Relaxed structures from a DFT study of Cr on Zr's site in PbZrO3 (Pbam)

They can include metastable forms and reference structures, such as a clean host or a free molecule. Learned potentials proposed many of the starting structures, and made any amorphous part.

A periodic cell (CrO96Pb32Zr31, charge -4, atomic moments summing to 3.4 μB), relaxed in r2SCAN:
160
Lattice="0 11.8259 -8.2202 0 -11.8259 -8.2202 -11.8314 0 -8.2202" pbc="T T T"
O -8.894 -0.029 -22.461
Pb -10.579 1.748 -20.869
O -10.578 -1.832 -20.564
O -10.275 4.116 -20.514
O -5.883 0.006 -18.84
O -8.818 -0.068 -18.599
Zr -10.419 -7.378 -18.49
O -9.049 -3.077 -18.452
Zr -10.299 -1.464 -18.502
Zr -7.484 1.469 -18.496
Zr -10.423 4.471 -18.49
O -6.103 -2.801 -18.304
O -11.671 -9.001 -18.246
O -5.794 2.835 -18.219
O -11.711 2.865 -18.155
O -8.798 2.986 -18.156
Pb -7.131 -1.516 -16.485
Pb -4.738 1.529 -16.463
Pb -10.619 1.576 -16.456
Pb -7.693 4.418 -16.483
Pb -10.088 7.45 -16.469
Pb -10.598 -10.211 -16.414
O -10.194 -7.024 -16.432
O -7.667 -4.605 -16.433
O -10.616 -1.198 -16.433
O -4.745 -1.129 -16.436
O -7.086 1.074 -16.425
O -1.24 1.177 -16.445
O -10.061 4.794 -16.405
O -7.694 7.057 -16.428
Pb -10.171 -4.495 -16.314
Pb -7.935 -7.403 -16.168
O -11.658 2.844 -14.677
O -5.751 2.798 -14.682
O -11.593 -9.164 -14.566
O -3.162 -3.105 -14.613
O -6.15 -2.702 -14.596
O -8.694 3.08 -14.636
O -9.062 8.735 -14.62
O -8.632 -8.87 -14.519
O -9.121 -3.128 -14.489
O -2.783 3.111 -14.468
Zr -4.501 -7.395 -14.383
Cr -11.202 -7.173 -14.45
O -11.384 -5.216 -14.366
Zr -7.285 -4.422 -14.378
Zr -10.318 -1.457 -14.389
Zr -4.395 -1.495 -14.376
Zr -1.566 1.413 -14.404
Zr -7.457 1.473 -14.372
Zr -4.538 4.434 -14.369
Zr -10.413 4.462 -14.357
Zr -7.358 7.382 -14.385
Zr -10.319 10.349 -14.389
O -5.799 -5.814 -14.276
O -6.002 5.859 -14.263
O -8.85 -0.028 -14.219
O -3.014 0.013 -14.204
O -8.707 -5.896 -14.089
O -0.088 -0.084 -14.079
O -2.947 -5.937 -13.968
O -11.781 0.056 -13.976
O -8.885 5.907 -13.985
O -3.089 5.987 -14.009
O -5.907 0.033 -13.943
Pb -1.601 4.408 -12.659
Pb -7.954 -7.464 -12.587
Pb -10.063 -4.472 -12.562
Pb -4.761 -10.316 -12.283
O -7.239 -10.088 -12.306
O -4.361 -7.715 -12.334
Pb -1.819 -7.396 -12.281
Pb -4.167 -4.51 -12.338
O -7.419 -4.068 -12.319
O -1.624 -4.066 -12.325
O -10.542 -1.858 -12.323
O -4.592 -1.856 -12.317
Pb -7.084 -1.462 -12.325
Pb -1.15 -1.416 -12.292
Pb -10.666 1.458 -12.286
Pb -4.774 1.455 -12.313
O -1.265 1.825 -12.34
O -7.253 1.87 -12.313
O -10.22 4.052 -12.321
O -4.614 4.131 -12.318
Pb -7.662 4.492 -12.338
Pb -4.173 7.295 -12.28
O -7.498 7.715 -12.338
O -4.555 9.96 -12.321
Pb -10.029 7.421 -12.248
Pb -7.04 10.319 -12.232
O -2.975 -5.92 -10.684
O -11.829 -0.003 -10.66
O -5.915 0.002 -10.664
O -0.064 -0.065 -10.553
O -8.876 5.904 -10.644
O -8.829 -5.972 -10.531
O -0.01 -5.91 -10.468
O -3.084 6.013 -10.532
O -5.835 -5.839 -10.352
O -8.86 -0.017 -10.447
O -2.975 0.016 -10.442
O -5.939 5.911 -10.39
O -0.031 5.902 -10.366
Zr -1.552 -10.339 -10.276
Zr -7.357 -4.484 -10.306
Zr -1.438 -4.449 -10.291
Zr -10.295 -1.475 -10.284
Zr -4.383 -1.468 -10.273
Zr -1.505 1.484 -10.304
Zr -4.493 4.425 -10.301
Zr -7.357 7.372 -10.253
Zr -1.431 7.364 -10.275
Zr -4.343 10.356 -10.272
O -2.902 -8.841 -10.243
Zr -4.494 -7.391 -10.249
Zr -7.465 1.496 -10.245
O -3.144 -3.099 -9.986
O -9.002 -3.039 -9.968
O -0.184 -2.866 -10.027
O -6.088 -2.825 -9.983
O -5.751 2.798 -9.984
O -8.753 3.05 -9.961
O -3.098 8.774 -9.997
O -0.174 8.975 -9.983
O -2.878 2.997 -9.911
Pb -7.137 -1.589 -8.251
Pb -1.238 -1.479 -8.27
Pb -4.654 1.553 -8.264
Pb -4.163 7.337 -8.286
O -4.168 -7.104 -8.204
O -1.764 -4.854 -8.218
Pb -4.215 -4.405 -8.223
O -10.649 -1.139 -8.227
O -4.716 -1.125 -8.217
O -7.097 1.074 -8.221
O -1.202 1.123 -8.207
Pb -1.744 4.353 -8.243
O -4.148 4.786 -8.198
O -1.791 7.032 -8.204
Pb -1.194 10.267 -8.226
Pb -1.607 -7.347 -8.048
O -3.114 -3.067 -6.483
O -0.17 8.947 -6.473
O -6.058 -2.87 -6.439
O -0.328 -2.647 -6.36
O -5.707 2.786 -6.384
O -2.778 3.081 -6.396
Zr -1.454 -4.43 -6.167
Zr -4.368 -1.477 -6.162
Zr -7.395 1.367 -6.176
Zr -1.519 1.474 -6.163
Zr -1.437 7.367 -6.149
O -2.903 -0.036 -5.99
O -0.023 5.896 -5.991
O -5.872 -0.047 -5.744
Pb -1.165 -1.46 -4.174
O -1.625 -4.14 -4.108
O -1.276 1.837 -4.119
O -2.934 -0.021 -2.225

A periodic cell (CrO96Pb32Zr31, charge -3, atomic moments summing to 4 μB), relaxed in r2SCAN:
160
Lattice="0 11.8259 -8.2202 0 -11.8259 -8.2202 -11.8314 0 -8.2202" pbc="T T T"
O -8.925 -0.005 -22.473
Pb -10.596 1.685 -20.81
O -10.562 -1.844 -20.553
O -10.266 4.083 -20.513
O -5.9 -0.003 -18.843
O -8.832 -0.061 -18.585
Zr -10.425 -7.382 -18.481
Zr -10.298 -1.475 -18.488
Zr -7.482 1.465 -18.497
Zr -10.415 4.467 -18.497
O -9.065 -3.097 -18.427
O -6.122 -2.794 -18.301
O -11.687 -8.982 -18.235
O -5.765 2.82 -18.232
O -11.702 2.855 -18.167
O -8.778 3.004 -18.15
Pb -7.14 -1.515 -16.481
Pb -4.725 1.523 -16.455
Pb -10.604 1.581 -16.452
Pb -7.697 4.402 -16.467
Pb -10.075 7.443 -16.462
Pb -10.586 -10.268 -16.431
O -10.156 -7.035 -16.438
O -7.672 -4.631 -16.43
O -10.638 -1.165 -16.428
O -4.749 -1.139 -16.438
O -7.077 1.092 -16.424
O -1.222 1.156 -16.443
O -10.065 4.793 -16.408
O -7.686 7.055 -16.421
Pb -10.185 -4.564 -16.263
Pb -7.902 -7.424 -16.223
O -11.656 2.844 -14.656
O -5.731 2.824 -14.65
O -8.704 3.063 -14.655
O -3.169 -3.109 -14.61
O -6.155 -2.714 -14.608
O -2.744 3.107 -14.557
O -9.07 8.722 -14.609
O -11.551 -9.275 -14.545
O -8.61 -8.832 -14.536
Cr -11.19 -7.319 -14.462
O -9.147 -3.134 -14.487
Zr -4.498 -7.395 -14.389
Zr -7.293 -4.426 -14.371
Zr -10.32 -1.45 -14.384
Zr -4.401 -1.481 -14.375
Zr -1.559 1.419 -14.404
Zr -7.451 1.473 -14.372
Zr -4.487 4.437 -14.377
Zr -10.408 4.458 -14.362
Zr -7.336 7.373 -14.384
Zr -10.325 10.34 -14.381
O -5.831 -5.842 -14.265
O -11.573 -5.381 -14.325
O -8.854 -0.021 -14.216
O -3.007 0.002 -14.199
O -5.879 5.933 -14.237
O -8.774 -5.853 -14.086
O -2.951 -5.934 -13.986
O -0.106 -0.12 -14.036
O -5.908 0.026 -13.962
O -11.792 0.065 -13.968
O -8.838 5.879 -13.998
O -2.918 5.907 -14.005
Pb -7.966 -7.472 -12.626
Pb -10.123 -4.533 -12.593
Pb -1.665 4.379 -12.472
Pb -4.781 -10.339 -12.317
O -7.261 -10.075 -12.311
O -4.304 -7.737 -12.326
Pb -1.812 -7.368 -12.309
Pb -4.145 -4.473 -12.335
O -7.414 -4.06 -12.318
O -1.623 -4.085 -12.331
O -4.609 -1.861 -12.319
O -10.55 -1.833 -12.319
Pb -7.098 -1.461 -12.349
Pb -1.162 -1.421 -12.292
Pb -10.663 1.455 -12.299
Pb -4.769 1.462 -12.295
O -1.315 1.845 -12.33
O -7.263 1.854 -12.32
O -10.19 4.058 -12.322
O -4.388 4.105 -12.33
Pb -7.71 4.484 -12.308
Pb -4.16 7.304 -12.282
Pb -10.012 7.442 -12.261
O -7.51 7.727 -12.337
O -4.579 9.958 -12.324
Pb -7.058 10.298 -12.242
O -2.966 -5.921 -10.658
O -5.934 -0.012 -10.667
O -0.071 -0.066 -10.573
O -8.863 5.895 -10.648
O -3.017 5.964 -10.595
O -8.869 -5.931 -10.541
O -0.017 -5.914 -10.434
O -8.875 -0.004 -10.445
O -2.997 0.03 -10.431
O -5.905 5.934 -10.444
O -0.057 5.88 -10.413
Zr -1.548 -10.347 -10.273
Zr -4.513 -7.389 -10.277
O -5.844 -5.846 -10.343
Zr -7.373 -4.481 -10.317
Zr -1.432 -4.434 -10.283
Zr -10.298 -1.48 -10.286
Zr -4.398 -1.463 -10.273
Zr -7.469 1.486 -10.261
Zr -1.51 1.472 -10.288
Zr -4.492 4.44 -10.289
Zr -1.432 7.377 -10.283
Zr -4.361 10.358 -10.278
Zr -7.363 7.37 -10.243
O -2.821 -8.762 -10.08
O -3.153 -3.092 -10.023
O -8.99 -3.02 -9.951
O -0.185 -2.851 -10.021
O -6.079 -2.841 -9.958
O -5.723 2.793 -10.048
O -2.825 3.046 -9.962
O -8.736 3.062 -9.979
O -3.137 8.745 -10.008
O -0.174 8.987 -9.987
Pb -4.243 -4.403 -8.279
Pb -7.158 -1.599 -8.263
Pb -1.233 -1.455 -8.286
Pb -4.673 1.539 -8.258
Pb -1.718 -7.374 -8.225
O -4.144 -7.071 -8.217
O -1.778 -4.816 -8.227
O -10.663 -1.123 -8.219
O -4.728 -1.097 -8.218
O -7.084 1.113 -8.225
O -1.202 1.127 -8.203
Pb -1.735 4.362 -8.244
O -4.152 4.78 -8.213
O -1.796 7.04 -8.214
Pb -4.16 7.388 -8.242
Pb -1.197 10.277 -8.214
O -3.18 -3.078 -6.479
O -0.169 8.945 -6.475
O -6.097 -2.832 -6.44
O -0.318 -2.643 -6.367
O -5.692 2.776 -6.361
O -2.772 3.09 -6.409
Zr -1.499 -4.348 -6.176
Zr -4.393 -1.463 -6.168
Zr -7.417 1.374 -6.178
Zr -1.529 1.481 -6.157
Zr -1.428 7.365 -6.155
O -2.925 -0.023 -5.995
O -0.01 5.901 -5.995
O -5.888 -0.029 -5.742
O -1.643 -4.061 -4.102
Pb -1.168 -1.439 -4.147
O -1.319 1.85 -4.106
O 0 0.016 -2.425
O -2.96 -0.001 -2.217

A periodic cell (CrO96Pb32Zr31, charge -1, atomic moments summing to 2.7 μB), relaxed in r2SCAN:
160
Lattice="0 11.8259 -8.2202 0 -11.8259 -8.2202 -11.8314 0 -8.2202" pbc="T T T"
O -8.879 0.005 -22.454
Pb -10.685 1.651 -20.708
O -10.519 -1.852 -20.558
O -10.271 4.165 -20.605
O -5.917 0.004 -18.886
O -8.845 -0.03 -18.623
Zr -10.42 -7.379 -18.474
Zr -10.299 -1.46 -18.501
Zr -7.461 1.467 -18.504
Zr -10.418 4.446 -18.525
O -9.085 -3.108 -18.262
O -6.123 -2.81 -18.253
O -11.655 2.826 -18.267
O -5.727 2.813 -18.251
O -8.705 3.09 -18.293
Pb -10.627 1.533 -16.456
Pb -4.707 1.534 -16.452
Pb -7.686 4.39 -16.458
O -10.067 4.757 -16.451
Pb -10.091 7.451 -16.456
Pb -10.612 -10.145 -16.363
Pb -7.757 -7.42 -16.363
O -10.128 -7.156 -16.39
O -7.696 -4.786 -16.448
Pb -10.102 -4.465 -16.389
Pb -7.148 -1.531 -16.447
O -10.657 -1.122 -16.439
O -4.751 -1.138 -16.444
O -7.099 1.142 -16.445
O -7.701 7.031 -16.444
O -9.065 -3.101 -14.65
O -11.602 -8.971 -14.558
O -3.157 -3.09 -14.637
O -6.112 -2.834 -14.638
O -11.642 2.808 -14.624
O -5.722 2.812 -14.636
O -8.687 3.096 -14.625
O -2.757 3.112 -14.619
O -9.064 8.738 -14.641
O -8.76 -8.728 -14.527
Zr -7.461 -10.356 -14.386
Cr -10.347 -7.385 -14.384
Zr -4.502 -7.376 -14.388
Zr -7.349 -4.443 -14.387
Zr -10.297 -1.479 -14.381
Zr -4.383 -1.459 -14.387
Zr -7.457 1.467 -14.386
Zr -1.538 1.479 -14.395
Zr -10.42 4.448 -14.383
Zr -4.498 4.44 -14.389
Zr -7.347 7.372 -14.39
Zr -10.3 10.367 -14.395
O -11.781 -5.968 -14.258
O -5.937 -5.924 -14.249
O -8.877 -0.005 -14.232
O -2.969 0.021 -14.245
O -5.909 5.919 -14.244
O -8.937 -5.945 -14.102
O -2.976 -5.905 -14.007
O -5.93 -0.008 -14.002
O -0.009 0.006 -14.031
O -8.881 5.91 -14.014
O -2.945 5.904 -14.022
Pb -7.804 -7.416 -12.431
Pb -10.104 -4.597 -12.427
Pb -1.739 4.444 -12.382
Pb -4.086 7.381 -12.363
Pb -4.766 -10.36 -12.339
O -7.24 -9.993 -12.334
O -4.291 -7.751 -12.335
Pb -1.814 -7.385 -12.323
Pb -4.127 -4.45 -12.33
O -7.573 -4.117 -12.349
O -1.639 -4.072 -12.335
O -10.523 -1.86 -12.336
O -4.592 -1.834 -12.335
Pb -7.079 -1.465 -12.318
Pb -1.138 -1.433 -12.323
Pb -10.689 1.472 -12.32
Pb -4.766 1.482 -12.316
O -7.246 1.844 -12.334
O -1.336 1.844 -12.336
O -10.215 4.083 -12.325
O -4.293 4.077 -12.34
Pb -7.742 4.439 -12.311
Pb -10.038 7.396 -12.311
O -7.565 7.739 -12.334
O -4.603 9.995 -12.336
Pb -7.077 10.364 -12.34
O -8.902 -5.901 -10.65
O -2.971 -5.907 -10.673
O -5.93 -0.004 -10.655
O -2.96 5.91 -10.661
O -0.023 -0.021 -10.639
O -8.89 5.908 -10.622
O -8.871 -0.005 -10.473
O -5.914 -5.904 -10.407
O -0.013 -5.917 -10.424
O -2.977 0.009 -10.434
O -5.921 5.916 -10.437
O -0.012 5.912 -10.42
Zr -1.539 -10.356 -10.28
Zr -4.502 -7.377 -10.276
Zr -7.36 -4.457 -10.299
Zr -1.429 -4.444 -10.285
Zr -10.294 -1.468 -10.285
Zr -4.384 -1.47 -10.281
Zr -7.466 1.476 -10.278
Zr -1.526 1.457 -10.284
Zr -4.494 4.452 -10.294
Zr -7.348 7.381 -10.278
Zr -1.43 7.374 -10.278
Zr -4.386 10.36 -10.281
O -2.763 -8.721 -10.05
O -6.125 -2.816 -10.053
O -11.646 2.812 -10.055
O -5.714 2.803 -10.057
O -8.689 3.102 -10.053
O -3.157 8.727 -10.051
O -9.046 -3.068 -9.987
O -3.157 -3.101 -10.031
O -0.198 -2.828 -10.024
O -2.779 3.08 -10.018
O -0.199 9.005 -10.026
O -1.177 -10.636 -8.219
Pb -1.698 -7.444 -8.2
O -4.13 -7.059 -8.223
O -1.776 -4.796 -8.225
Pb -4.158 -4.393 -8.2
Pb -7.139 -1.546 -8.234
Pb -1.203 -1.547 -8.217
O -10.65 -1.142 -8.228
O -4.743 -1.147 -8.226
O -1.178 1.146 -8.221
O -7.125 1.166 -8.221
Pb -4.715 1.543 -8.232
Pb -1.755 4.369 -8.238
O -4.144 4.776 -8.226
O -1.796 7.05 -8.223
Pb -4.18 7.439 -8.224
Pb -1.191 10.311 -8.226
O -3.136 -3.103 -6.397
O -0.169 -2.854 -6.436
O -6.112 -2.823 -6.415
O -5.751 2.829 -6.41
O -2.782 3.088 -6.419
O -0.193 9.004 -6.427
Zr -1.352 -4.523 -6.171
Zr -4.373 -1.481 -6.173
Zr -1.544 1.462 -6.166
Zr -1.428 7.384 -6.166
O -2.975 0.005 -6.022
O -0.011 5.913 -6.02
O -5.932 0.002 -5.795
O -0.017 -0.018 -5.787
O -1.596 -4.109 -4.123
Pb -1.147 -1.489 -4.116
O -1.336 1.839 -4.116
O -0.023 -0.015 -2.455
O -2.971 0.006 -2.194

A periodic cell (CrO96Pb32Zr31, charge +1, atomic moments summing to 0.9 μB), relaxed in r2SCAN:
160
Lattice="0 11.8259 -8.2202 0 -11.8259 -8.2202 -11.8314 0 -8.2202" pbc="T T T"
O -8.826 -0.025 -22.405
O -11.778 0.094 -22.255
Pb -10.666 1.646 -20.682
O -10.514 -1.843 -20.541
O -5.874 0.029 -18.858
O -11.813 0.015 -18.841
O -11.807 -5.894 -18.588
O -8.777 -0.054 -18.631
O -11.804 5.96 -18.627
Zr -10.394 -7.367 -18.468
Zr -10.281 -1.413 -18.491
Zr -7.439 1.498 -18.498
Zr -10.4 4.484 -18.519
O -9.114 -3.119 -18.264
O -6.144 -2.77 -18.277
O -11.648 2.861 -18.283
O -8.731 3.077 -18.312
O -5.734 2.845 -18.206
Pb -7.131 -1.477 -16.451
Pb -10.61 1.594 -16.455
Pb -7.693 4.413 -16.457
O -10.094 4.742 -16.452
O -7.69 -4.732 -16.428
Pb -10.097 -4.348 -16.414
O -10.625 -1.128 -16.43
O -4.752 -1.141 -16.423
O -7.095 1.147 -16.426
Pb -4.71 1.548 -16.432
O -7.7 7.083 -16.434
Pb -10.092 7.469 -16.427
Pb -10.564 -10.064 -16.337
Pb -7.769 -7.395 -16.236
O -10.188 -7.229 -16.247
O -9.074 -3.115 -14.615
O -3.131 -3.059 -14.634
O -6.078 -2.861 -14.61
O -0.193 -2.787 -14.614
O -11.607 2.803 -14.585
O -5.704 2.82 -14.605
O -8.678 3.113 -14.611
O -2.729 3.127 -14.58
O -9.063 8.739 -14.601
O -11.461 -8.805 -14.51
O -8.661 -8.768 -14.5
Zr -7.423 -10.379 -14.368
Zr -4.506 -7.359 -14.373
Cr -10.509 -7.214 -14.35
Zr -7.341 -4.399 -14.382
Zr -4.392 -1.465 -14.36
Zr -10.298 -1.449 -14.364
Zr -1.577 1.445 -14.366
Zr -7.454 1.485 -14.366
Zr -10.413 4.473 -14.365
Zr -4.484 4.465 -14.37
Zr -7.342 7.4 -14.369
Zr -10.277 10.386 -14.374
O -11.708 -6.078 -14.284
O -9 -6.074 -14.192
O -6.022 -5.98 -14.247
O -8.87 0.008 -14.202
O -2.969 0.03 -14.238
O -5.916 5.92 -14.217
O -2.99 -5.875 -14.004
O -5.932 -0.006 -13.973
O -8.863 5.9 -14.024
O -2.914 5.906 -14.001
O -10.282 -7.606 -12.494
Pb -7.802 -7.425 -12.498
Pb -4.734 -10.339 -12.321
O -7.176 -9.981 -12.314
O -4.296 -7.73 -12.321
Pb -1.81 -7.378 -12.341
Pb -4.101 -4.418 -12.281
O -7.618 -4.173 -12.343
O -1.63 -4.057 -12.312
O -10.515 -1.866 -12.315
O -4.556 -1.823 -12.314
Pb -1.12 -1.474 -12.276
Pb -7.083 -1.397 -12.253
Pb -10.672 1.525 -12.329
Pb -4.778 1.506 -12.306
O -7.243 1.869 -12.308
O -1.3 1.859 -12.333
O -10.211 4.11 -12.292
O -4.28 4.105 -12.313
Pb -1.811 4.428 -12.304
Pb -7.71 4.487 -12.344
Pb -10.025 7.449 -12.269
O -7.575 7.729 -12.31
O -4.554 9.989 -12.313
Pb -7.07 10.369 -12.267
Pb -10.046 -4.339 -12.218
Pb -4.163 7.354 -12.22
O -11.824 0.001 -10.651
O -5.908 0.01 -10.659
O -8.862 -5.934 -10.592
O -2.947 -5.905 -10.645
O -8.857 5.889 -10.563
O -2.947 5.916 -10.633
O -8.815 -0.025 -10.459
O -5.86 5.982 -10.461
O -5.853 -5.851 -10.35
O -2.927 -0.007 -10.402
Zr -4.488 -7.376 -10.269
Zr -7.338 -4.465 -10.276
Zr -1.413 -4.445 -10.252
Zr -4.369 -1.448 -10.264
Zr -1.51 1.482 -10.278
Zr -4.5 4.453 -10.251
Zr -1.421 7.393 -10.262
Zr -4.365 10.383 -10.262
Zr -1.511 -10.33 -10.245
Zr -10.283 -1.414 -10.247
Zr -7.457 1.514 -10.242
Zr -7.336 7.386 -10.245
O -9.125 -3.137 -10.101
O -6.137 -2.799 -10.056
O -2.769 -8.721 -10.033
O -3.172 -3.113 -10.022
O -0.211 -2.787 -10.037
O -11.627 2.826 -10.048
O -5.724 2.822 -10.031
O -2.768 3.103 -10.039
O -3.177 8.709 -10.04
O -0.214 9.039 -10.012
O -8.736 3.068 -9.943
Pb -4.22 -4.417 -8.276
O -1.142 -10.54 -8.175
Pb -1.729 -7.441 -8.203
O -4.119 -7.041 -8.205
O -1.769 -4.806 -8.207
Pb -7.118 -1.527 -8.211
Pb -1.184 -1.475 -8.23
O -10.607 -1.166 -8.209
O -4.748 -1.137 -8.209
O -7.08 1.118 -8.204
O -1.158 1.183 -8.212
Pb -4.685 1.546 -8.207
Pb -1.741 4.398 -8.214
O -4.135 4.779 -8.208
O -1.776 7.068 -8.204
Pb -4.16 7.458 -8.189
Pb -1.175 10.31 -8.202
O -0.133 -2.885 -6.453
O -3.103 -3.067 -6.419
O -6.085 -2.822 -6.397
O -5.701 2.81 -6.408
O -2.75 3.12 -6.38
Zr -1.543 -4.333 -6.166
Zr -4.39 -1.443 -6.138
Zr -1.532 1.479 -6.149
Zr -1.423 7.405 -6.147
O -2.96 0.02 -6.027
O -0.022 5.913 -6.012
O -5.88 0 -5.752
O -0.016 -0.03 -5.771
O -1.571 -4.102 -4.108
O -1.319 1.84 -4.093
Pb -1.157 -1.426 -4.038
O -2.91 -0.009 -2.15

A periodic cell (CrO48Pb16Zr15, charge -4, atomic moments summing to 3.4 μB), relaxed in r2SCAN with forces of up to 0.15 eV/Å left:
80
Lattice="-5.9157 0 8.2202 5.9157 0 8.2202 0 11.8259 0" pbc="T T T"
O -0.246 9.08 1.859
Zr -1.413 7.385 2.039
Cr 1.011 4.311 2.07
O 0.286 2.483 2.169
O 0.224 6.186 2.16
O -0.043 11.745 2.52
Pb 1.673 7.135 3.864
Pb 1.257 1.422 4
O 1.57 4.24 4.04
Pb -1.805 4.415 4.036
O -1.6 1.75 4.148
O -1.528 7.72 4.082
O 1.299 9.955 4.123
Pb -1.148 10.345 4.084
O -2.873 5.857 5.682
O -0.017 11.786 5.794
O 2.993 5.883 5.882
O 0.048 5.93 5.973
Zr 4.408 1.451 6.145
Zr 1.414 4.413 6.126
Zr -1.402 7.365 6.142
Zr 1.551 10.323 6.133
O -2.948 11.767 6.115
O 2.98 11.778 6.088
Zr -1.537 1.436 6.164
O -3.138 8.664 6.239
Zr -4.355 10.3 6.208
O 0.191 2.758 6.269
Zr -4.45 4.404 6.278
O 3.09 3.023 6.35
O -0.135 8.977 6.426
O -2.846 3.009 6.545
O 2.841 8.758 6.478
Pb 1.233 1.485 8.146
O -1.097 1.083 8.22
O 4.739 1.303 8.228
Pb 4.206 4.369 8.151
O 1.663 4.67 8.212
O 4.198 7.034 8.216
O -1.6 7.22 8.212
Pb 1.78 7.406 8.169
Pb -1.175 10.228 8.197
Pb 4.727 10.264 8.162
O -4.717 10.602 8.235
O 1.175 10.722 8.202
Pb -4.664 1.754 8.318
O -5.157 4.06 8.301
Pb -1.952 4.524 8.312
Pb -4.133 6.895 8.361
O 2.784 8.718 9.979
O -0.098 8.997 9.954
O -2.714 3.023 10.051
O 3.195 3.093 10.054
O 0.271 2.708 10.223
O -3.04 8.767 10.239
Zr -1.515 1.371 10.251
Zr 4.376 1.427 10.305
Zr 1.429 4.408 10.255
Zr -1.328 7.404 10.298
Zr -4.373 10.275 10.258
Zr 1.536 10.338 10.283
O 2.976 11.767 10.345
O -3.049 0.023 10.395
O 0.12 5.942 10.487
O -2.849 5.979 10.523
O 3.041 5.851 10.604
O -0.035 11.722 10.634
Pb -2.004 4.295 12.005
O -1.452 1.676 12.3
O -1.396 7.701 12.347
O 1.312 9.964 12.329
Pb 1.184 1.589 12.369
O 1.727 4.06 12.355
Pb 1.782 7.331 12.437
Pb -1.123 10.344 12.408
O -0.031 11.745 14.048
O 0.206 2.732 14.294
O 0.181 6.01 14.343
Zr -1.413 7.326 14.349
O -0.215 9.018 14.606

A periodic cell (CrO48Pb16Zr15, charge -4, atomic moments summing to 3.4 μB), relaxed in r2SCAN with forces of up to 0.11 eV/Å left:
80
Lattice="-5.9157 0 8.2202 5.9157 0 8.2202 0 11.8259 0" pbc="T T T"
O -0.185 9.056 1.797
O 0.285 2.769 1.87
O -0.211 5.936 2.004
O 0.024 0.051 2.381
Pb -1.419 4.5 3.615
Pb 1.205 1.608 3.823
O 1.502 4.263 4.048
Pb 1.743 7.144 4.043
Pb -1.163 10.494 4.038
O -1.316 1.844 4.084
O -1.593 7.788 4.111
O 1.345 9.996 4.08
O 2.987 5.921 5.702
O 0.052 0.045 5.768
O -2.985 5.951 5.857
O -2.866 11.775 5.945
O 3.063 3.014 6.049
O 3.082 11.721 5.979
Zr -1.469 1.503 6.14
O 0.187 6.076 6.149
Zr -1.398 7.349 6.134
Zr 1.545 10.381 6.109
Zr -4.431 4.426 6.159
Zr 1.47 4.41 6.169
Zr -4.316 10.38 6.176
O -3.148 8.727 6.362
O 2.769 8.724 6.367
O -0.181 9.017 6.426
O -2.888 2.959 6.472
O 0.055 2.972 6.467
Pb 1.711 7.429 8.149
O -1.249 1.069 8.177
O 4.553 1.285 8.219
O -4.241 4.664 8.231
O 1.894 4.67 8.204
O -1.732 7.144 8.206
O 4.116 7.054 8.189
Pb -1.187 10.223 8.186
Pb 4.745 10.404 8.172
O -4.679 10.646 8.207
O 1.227 10.667 8.186
Pb 1.223 1.517 8.313
Pb -4.572 1.741 8.256
Pb -1.651 4.283 8.344
Pb -4.111 7.244 8.32
Pb 4.554 4.537 8.534
O -0.042 3.025 9.772
O 2.798 8.805 9.881
O -3.096 8.757 10.027
O -0.144 9.008 10.01
O -2.761 2.97 10.052
Zr -1.473 1.405 10.245
Zr 4.33 1.562 10.244
O 2.429 2.392 10.23
Zr 1.536 4.387 10.251
Cr -4.384 4.452 10.252
O 0.016 5.881 10.335
Zr -1.367 7.357 10.28
Zr 4.405 7.514 10.286
Zr -4.345 10.329 10.267
Zr 1.568 10.376 10.266
O 0.234 0.19 10.444
O -2.934 11.815 10.44
O -3.004 5.972 10.504
O 3.164 11.632 10.483
O 2.818 6.076 10.682
Pb -1.864 4.279 12.233
Pb 1.335 1.534 12.267
O -1.184 1.798 12.28
O 1.452 4.047 12.312
O -1.567 7.743 12.308
O 1.312 10.06 12.313
Pb 1.731 7.288 12.475
Pb -1.139 10.252 12.54
O -0.011 11.786 14.139
O 0.116 6.015 14.18
Zr -1.491 1.491 14.359
Zr -1.433 7.322 14.376
O -0.251 9.051 14.513
O 0.156 2.835 14.649

A periodic cell (CrO48Pb16Zr15, charge +1, atomic moments summing to 0.9 μB), relaxed in r2SCAN with forces of up to 0.21 eV/Å left:
80
Lattice="-5.9157 0 8.2202 5.9157 0 8.2202 0 11.8259 0" pbc="T T T"
O 0.423 3.208 1.814
O -0.178 8.989 1.786
Cr 1.381 4.577 2.119
Zr -1.427 7.37 2.053
O 0.108 5.868 2.181
O 0.086 0.139 2.372
O 1.507 4.298 3.975
Pb -1.79 4.409 4.028
O -1.311 1.872 4.092
Pb 1.781 7.396 4.145
O -1.612 7.717 4.103
O 1.301 9.977 4.107
Pb 1.149 1.475 4.153
Pb -1.141 10.267 4.244
O 0.046 0.041 5.761
O -2.941 5.886 5.816
O 2.928 5.919 5.862
O 2.977 0 6.007
O -2.897 11.771 6.048
Zr 1.407 4.474 6.137
O 0.052 5.989 6.076
Zr -1.538 1.492 6.158
Zr 4.398 1.481 6.175
Zr -1.44 7.349 6.193
Zr -4.376 10.352 6.167
Zr 1.547 10.371 6.177
O 0.195 2.817 6.338
O 3.13 3.101 6.253
O -3.195 8.681 6.325
O -0.266 9.077 6.328
O 2.751 8.721 6.386
O -2.823 3.035 6.456
O -1.161 1.145 8.217
Pb -4.669 1.581 8.235
Pb 1.198 1.568 8.192
Pb 4.175 4.352 8.208
O 1.773 4.659 8.205
O 4.171 7.036 8.212
O -1.813 7.068 8.227
Pb 1.79 7.395 8.199
Pb 4.731 10.218 8.193
Pb -1.224 10.328 8.223
O -4.721 10.691 8.215
O 1.155 10.673 8.215
O 4.755 1.34 8.257
O -4.217 4.77 8.293
Pb -4.229 7.361 8.261
Pb -1.865 4.401 8.363
O 2.837 8.75 10.004
O -0.15 8.928 10.016
O 0.235 2.766 10.08
O 3.242 3.131 10.113
O -3.17 8.684 10.084
O -2.781 3.088 10.174
Zr -1.533 1.439 10.277
Zr 4.32 1.376 10.298
Zr 1.414 4.453 10.283
Zr -1.418 7.399 10.263
Zr 1.521 10.315 10.282
Zr -4.382 10.355 10.275
O 2.913 0.014 10.395
O -3.105 5.742 10.448
O -0.095 5.818 10.369
O -2.911 11.769 10.427
O 2.96 5.916 10.59
O -0.029 11.766 10.657
Pb -1.879 4.317 12.22
Pb 1.143 1.518 12.319
O -1.283 1.835 12.331
O 1.64 4.082 12.336
O -1.689 7.62 12.298
O 1.339 9.969 12.326
Pb 1.804 7.375 12.43
Pb -1.154 10.405 12.366
O -0.017 11.805 14.024
O 0.051 5.936 14.246
Zr 1.443 4.442 14.42
Zr -1.419 7.323 14.355
O 0.219 2.793 14.588
O -0.215 8.994 14.613
